Computed values

Calculations on rock-salt VO with PBE0 yield a cell volume per atom of 9.9 Å^3/atom. In the lab, it shows a volume of 8.57 Å³/atom (diffraction).
With optB88-vdW, we obtain for PtCu3 (Pm-3m, #221) a cell volume per atom of 13.0 Å^3/atom.
With OFR2, we obtain for δ-AuSn (P63/mmc) a cell volume per atom of 22.6 Å^3/atom. Experimentally, it has a volume of 22.35 Å³/atom (diffraction).
With BLYP, we obtain for spinel CoCr2O4 (Fd-3m, #227) a cell volume per atom of 10.8 Å^3/atom. In experiments on CoCr2O4 (Fd-3m), the volume is 10.34 Å³/atom (diffraction).
With revPBE, we obtain for γ-CuI (F-43m, #216) a cell volume per atom of 29.2 Å^3/atom. In the lab, it shows a volume of 27.74 Å³/atom (diffraction).
With revTPSS, we obtain for Ni2TiIn (Fm-3m, #225) a cell volume per atom of 13.7 Å^3/atom.
With BEEF-vdW, we obtain for Rb5Li6B11O22 (C2, #5) a cell volume per atom of 13.0 Å^3/atom. Measurements on it find a volume of 12.34 Å³/atom (153 K, diffraction).
With BLYP, we obtain for CdCl2-type NiCl2 (remark: it relaxed far from the starting structure) a cell volume per atom of 37.8 Å^3/atom. Measurements on it find a volume of 20.31 Å³/atom (diffraction).
Calculations on LaRh (Cmcm, #63) with r2SCAN+D3 yield a cell volume per atom of 23.1 Å^3/atom.
With HSE06 hybrid DFT, we obtain for rock-salt PbTe a cell volume per atom of 34.6 Å^3/atom. Experiment gives it a volume of 33.90 Å³/atom (diffraction).
With vdW-DF3-opt2, we obtain for K3Cu3Th2S7 (Cmcm, #63) a cell volume per atom of 23.0 Å^3/atom. When K3Cu3Th2S7 (Pbcn) is measured, the volume is 23.32 Å³/atom (273 K, diffraction).
Calculations on bowieite (Rh2S3) with PBE0 yield a cell volume per atom of 15.5 Å^3/atom. As measured, it has a volume of 15.54 Å³/atom (diffraction).
With DFT (PBE), we obtain for pyrite-type OsSe2 a cell volume per atom of 18.1 Å^3/atom. In the lab, it shows a volume of 17.52 Å³/atom (diffraction).
Calculations on FeB-type HfSi (Pnma, #62) with LAK yield a cell volume per atom of 17.3 Å^3/atom. As measured, it has a volume of 16.97 Å³/atom (diffraction).
Calculations on CdI2-type VCl2 (P-3m1, #164) with PBE+D3 yield a cell volume per atom of 20.3 Å^3/atom.
Calculations on CsTmZnTe3 (Cmcm) with revPBE+D3 yield a cell volume per atom of 34.2 Å^3/atom. In the lab, it shows a volume of 34.86 Å³/atom (153 K, diffraction).